| crystal | space group | system | expt. | method | result |
|---|---|---|---|---|---|
| 4H-elemental silver | - | -4.5% biaxial strain in the (0001) plane, other dimensions held | - | LDA | density of states N(E) averaged over approximately E$_F$ ± 0.2 eV 0.254 states/eV per atom; average band velocity magnitude at E$_F$ 14.31 10⁵ m/s; average in-plane stress (σ$_{xx}$ + σ$_{yy}$)/2 (tensile > 0) -20.54 GPa |
| AlB2-type NbB2 | P6/mmm | at 2 GPa | - | LAK | density of states N(E) averaged over approximately E$_F$ ± 0.2 eV 0.336 states/eV per atom; average band velocity magnitude at E$_F$ 8.516 10⁵ m/s |
| iridium | - | - | Ir (Fm-3m): product of resistivity and mean free path = 3.8 10⁻¹⁶ Ω m² (film, 295 K, by Fuchs' model, Fuchs-Sondheimer fit of resistivity against thickness) | PBE | density of states N(E) averaged over approximately E$_F$ ± 0.2 eV 0.947 states/eV per atom; average band velocity magnitude at E$_F$ 7.700 10⁵ m/s; orientationally averaged unscreened plasma frequency 10.47 eV; orientation-averaged ρλ product 3.744 10⁻¹⁶ Ω m² |
| ZrWAlC | P6$_3$mc, No. 186 | on the lattice of NbWAlC | - | PBEsol | density of states N(E) averaged over approximately E$_F$ ± 0.2 eV 0.448 states/eV per atom |
| CoAgAl$_3$ | P3m1, No. 156 | - | - | PBEsol | density of states N(E) averaged over approximately E$_F$ ± 0.2 eV 0.265 states/eV per atom; polycrystalline shear modulus in the Voigt-Reuss-Hill approximation 73.25 GPa; Hill Young's modulus E$_H$ 184.0 GPa; c$_{11}$ 217.8 GPa; c$_{12}$ 83.19 GPa; c$_{13}$ 69.49 GPa |
| phi-AgIn$_2$ | - | - | - | PBEsol | density of states N(E) averaged over approximately E$_F$ ± 0.2 eV 0.390 states/eV per atom; orientationally averaged unscreened plasma frequency 8.141 eV; ħω_p,ab 8.335 eV; Drude plasma frequency for light polarized along c 7.739 eV; orientation-averaged ρλ product 9.365 10⁻¹⁶ Ω m²; ab-plane ρ × λ 9.004 10⁻¹⁶ Ω m² |
| VZrTiN$_3$ | I4mm, No. 107 | - | - | PBE | density of states N(E) averaged over approximately E$_F$ ± 0.2 eV 0.553 states/eV per atom |
| fluorite-type platinum dialuminide | Fm$\bar{3}$m, No. 225 | +4.5% biaxial strain in the (110) plane | - | PBEsol | density of states N(E) averaged over approximately E$_F$ ± 0.2 eV 0.401 states/eV per atom; average band velocity magnitude at E$_F$ 9.454 10⁵ m/s; orientationally averaged unscreened plasma frequency 7.690 eV; orientation-averaged ρλ product 8.498 10⁻¹⁶ Ω m²; average in-plane stress (σ$_{xx}$ + σ$_{yy}$)/2 (tensile > 0) 4.985 GPa |